According to DFT (PBE), zinc-blende ZnSe (space group F-43m) (-2% biaxial strain in the (001) plane) has a V/N of 23.2 Å³/atom. Measurements on unstrained ZnSe (F-43m) find a volume of 22.76 Å³/atom (diffraction).
At the DFT (PBE) level, B2 RuGa (space group Pm-3m) shows a V/N of 13.9 Å³/atom. Experiment gives it a volume of 13.64 Å³/atom (diffraction).
According to PET-OMat-S (machine-learned potential), hcp Ag has a V/N of 17.9 Å³/atom. In the lab, Ag (P63/mmc) shows a volume of 17.81 Å³/atom (diffraction).
At the AM05 level, CsCl-type RhAl (under an applied pressure of 6 GPa) shows a V/N of 12.8 Å³/atom.
At the DFT-LDA level, B3 BeS (+0.5% uniaxial deformation along [110]) shows a V/N of 13.8 Å³/atom.
According to DFT (PBEsol), defect chalcopyrite HgGa₂S₄ has a V/N of 22.2 Å³/atom. Measurements on it find a volume of 22.21 Å³/atom (diffraction).
According to DFT (PBE), C15 ZrMo2 (space group Fd-3m) has a V/N of 18.5 Å³/atom. In experiments on it, the volume is 18.15 Å³/atom (diffraction).
According to r2SCAN meta-GGA, stishovite (SiO₂) (under an applied pressure of 2 GPa) has a V/N of 7.7 Å³/atom. Measurements on SiO2 (P42/mnm) at ambient pressure find a volume of 7.75 Å³/atom (diffraction).
According to DFT (PBEsol), rhombohedral HfSiC₂ (space group R3m, No. 160) (+1% isotropic strain within the (0001) plane) has a V/N of 13.2 Å³/atom.
At the GFN1-xTB (tight binding) level, zincblende InP (space group F4̄3m, No. 216) shows a V/N of 26.7 Å³/atom. Measurements on it find a volume of 25.41 Å³/atom (diffraction).
At the r2SCAN meta-GGA level, trigonal GaB₂N₂P (space group P3m1, No. 156) shows a V/N of 9.8 Å³/atom.
At the DFT (PBE) level, TiNbC2 (space group P4/mmm) (1 + 1 superlattice) shows a V/N of 10.8 Å³/atom.
At the LAK level, trigonal BaGaSiH (space group P3m1, No. 156) shows a V/N of 21.6 Å³/atom. In the lab, it shows a volume of 21.11 Å³/atom (diffraction).
At the GFN1-xTB (tight binding) level, zincblende BeTe (under an applied pressure of 2 GPa) shows a V/N of 21.0 Å³/atom.
According to DFT (PBE), tetragonal PbTiO₃ (remark: doubtful: it relaxed to a cell whose proportions differ from the given one's by over 8%) has a V/N of 14.0 Å³/atom. Experimentally, it has a volume of 12.62 Å³/atom (298 K, diffraction).
At the DFT (PBEsol) level, B2 AuZn shows a V/N of 15.3 Å³/atom. Measurements on it find a volume of 16.23 Å³/atom (diffraction).